Q: What does r²SCAN+rVV10 give for AgAuAs2Te2 (P21/c)?
A: The volume per atom is 26 Å³/atom.

Task: estimate the r2SCAN result for Al3B (P-3m1).
Answer: volume per atom 13 Å³/atom

Task: estimate the HSEsol result for zinc-blende scandium monophosphide.
Answer: volume per atom 25 Å³/atom
Experimentally, ScP (Fm-3m) has a volume of 18.74 Å³/atom (diffraction).

Q: What does r2SCAN give for CsHg2AlTe4 (P3_121)?
A: The volume per atom is 39 Å³/atom.